First-principles data

When Ag2WO4 (Fd-3m) is measured, the band gap is 3.21 eV (powder, diffuse reflectance). When Ag2WO4 (high-temperature, Pnn2) is measured, the density is 7.88 g/cm³. With DFT-HSE06, we obtain for Ag2WO4 (space group Pnnm) a calculated least direct gap of 3.33 eV, a density of 7.68 g/cm³ and an energy above competing phases of -3 meV/atom.